1. LaYCF (R3m): r²SCAN average volume per atom 17.8 Å3/atom
2. ScFeRh2 (Fm-3m): r²SCAN average volume per atom 14.8 Å3/atom
3. DyPd2Sn (P63/mmc): r²SCAN average volume per atom 20.0 Å3/atom [experiment: DyPd2Sn (Fm-3m): volume = 18.97 Å³/atom (diffraction)]
4. Rb₃NaGe₄ (Cmcm, #63): r²SCAN average volume per atom 33.2 Å3/atom
5. AlSnAsO₆ (P312, #149): HSE06 average volume per atom 9.8 Å3/atom
6. Bi₂MgTe₄ (R3̄m, #166): r²SCAN average volume per atom 33.8 Å3/atom
7. TeI (C2/m, #12): r²SCAN+D4 average volume per atom 45.2 Å3/atom [experiment: TeI (P-1): volume = 38.41 Å³/atom (diffraction)]
8. Zr₃Co (Cmcm, #63): r²SCAN average volume per atom 19.9 Å3/atom [experiment: volume = 19.83 Å³/atom (diffraction)]
9. ZnAlSbSe (Pmn2₁, #31): HSE06 average volume per atom 26.3 Å3/atom
10. P2O3S2 (C2): r²SCAN+rVV10 average volume per atom 18.8 Å3/atom [experiment: P2O3S2 (I-4c2): volume = 20.20 Å³/atom (diffraction)]
11. Sr₃TeO₄Br₂ (Amm2, #38): r²SCAN average volume per atom 21.5 Å3/atom
12. Ag2HgI2Br2 (C2): r²SCAN average volume per atom 35.1 Å3/atom
13. BaP₈ (P1̄, #2): r²SCAN average volume per atom 22.5 Å3/atom
14. Th7O12Se2 (P-6), no spin: HSE06 average volume per atom 15.0 Å3/atom
15. cubic Heusler LuPt₂In: r²SCAN average volume per atom 18.6 Å3/atom
16. SrTl₂ (P6₃/mmc, #194): r²SCAN average volume per atom 31.4 Å3/atom [experiment: volume = 30.53 Å³/atom (diffraction)]